{"compound": "Al4As2PSb", "space_group": "No. 111", "method": "r²SCAN", "bulk modulus K [GPa]": 73}
{"compound": "Zn2SeTe", "space_group": "R3m", "system": "(11-20) surface, 6.2 Å film", "method": "PET-OMat-S+D3(BJ) (machine-learned potential)", "E_surf [J m-2]": 0.47}
{"compound": "FeB-type HfSi (100)", "system": "10.2 Å film", "method": "LDA", "density of states within about 0.2 eV of the Fermi energy [states/eV per atom]": 0.497}
{"compound": "TiNiSi2", "space_group": "P4/mmm", "system": "Ta substituting for Ti, 1 in 8", "method": "GGA-PBEsol", "cell parameter a [Å]": 3.784, "unit-cell parameter c [Å]": 3.498, "average bond length at the dopant site (12 nearest neighbors) [Å]": 2.646, "relative change in volume per atom [%]": 0.772}
{"compound": "Ag2AlGaTe4", "space_group": "No. 82", "method": "r²SCAN", "ΔH_f [eV atom⁻¹]": -0.40}
{"compound": "Lu2InAl2As", "space_group": "Amm2", "system": "(010) surface, 6.3 Å film", "method": "GGA-PBE", "E_vac − E_F [eV]": 3.99}
{"compound": "zinc-blende SnC", "space_group": "F-43m", "system": "neutral Sn vacancy, 32-atom cell", "method": "HSE06", "remark": "doubtful", "net μ_spin per cell [Bohr magnetons]": 3.998}
{"compound": "AlGeY (100)", "space_group": "No. 63", "system": "8.1 Å film", "method": "GGA-PBE", "calculated bandgap energy [eV]": 0.00}
{"compound": "BaO3Ti", "space_group": "No. 221", "system": "vanadium at the Ti position, 25% V", "method": "WC", "net μ_spin per cell [Bohr magnetons]": 0.906, "largest on-site spin moment [Bohr magnetons]": 0.690}
{"compound": "Cr3Si", "space_group": "Pm-3n", "system": "Ga substituting for Si, 1 in 8", "method": "LAK", "density of states within about 0.4 eV of the Fermi energy [states/eV per atom]": 0.633}
{"compound": "In4N3P", "space_group": "No. 215", "system": "Te at the P position, 1 in 4", "method": "GGA-PBE", "remark": "doubtful", "substitution energy [eV]": 0.70}
{"compound": "GeBi2Te4", "space_group": "R3m", "system": "sheet, 1 layer", "method": "rev-vdW-DF2", "remark": "doubtful", "ionisation energy [eV]": 5.42}
{"compound": "cubic CdF3Rb", "method": "r²SCAN", "cell parameter a [Å]": 4.429, "measured": "a = 4.398 Å (cubic perovskite, x-ray diffraction)"}
{"compound": "beta-Cl2Mg", "space_group": "No. 164", "system": "atomically thin sheet, 4 layers", "method": "r2SCAN+rVV10", "ionisation energy [eV]": 8.43}
{"compound": "Pb2Pd (101)", "space_group": "No. 140", "system": "11.1 Å film", "method": "GGA-PBEsol", "E_surf [J m-2]": 0.64}
{"compound": "Sb2Se2Te", "space_group": "No. 160", "system": "neutral Se monovacancy (6-fold site), 35-atom cell, from the pure elements", "method": "PET-OMat-S+D3(BJ) (machine-learned potential)", "E_form [eV]": 1.90}
{"compound": "GePt2Si", "space_group": "No. 6", "system": "Al at the Ge position (site 4 of 4), 1 in 8", "method": "GGA-PBEsol", "substitution energy [eV]": -1.21}
{"compound": "Mo3CrN4", "space_group": "P-6m2", "system": "Mn substituting for Cr, 1 in 4", "method": "HSE06", "largest on-site spin moment [Bohr magnetons]": 3.426}
{"compound": "Mo", "space_group": "Im-3m", "method": "MACE-MPA-0 (machine-learned potential)", "atomic volume [Å^3/atom]": 15.6, "measured": "volume = 15.57 Å³/atom (diffraction)"}
{"compound": "ferroelectric LiTaO3", "space_group": "R3c", "method": "GW (G0W0 from PBE)", "calculated bandgap energy [eV]": 5.28, "measured": "band gap = 4.7 eV"}
{"compound": "CuO4Sr2", "system": "film, in (001) orientation,, about 12 Å thick (on the ordered crystal's own axes), with Pb for the outermost Sr", "method": "GGA-PBEsol", "average distance from each atom to its closest neighbor [Å]": 2.072, "thickness between the outermost atoms [Å]": 9.834, "distance from a substituent to the closest unsubstituted atom of the slab [Å]": 2.537}
{"compound": "Co3Ir", "space_group": "No. 25", "method": "GGA-PBE", "magnetization M [μB/atom]": 1.28}
{"compound": "GePd6Si2", "space_group": "No. 157", "system": "neutral Si monovacancy, 27-atom cell, from the pure elements", "method": "LAK", "remark": "doubtful: it includes the strain energy of another functional's geometry", "E_form [eV]": 0.52}
{"compound": "AlIn2NSb2 (11-20)", "space_group": "No. 156", "system": "8.3 Å film", "method": "GGA-PBEsol", "average distance from each atom to its closest neighbor [Å]": 2.345, "slab thickness d between the centres of the outermost atoms [Å]": 7.609, "closest atom–atom distance [Å]": 1.803}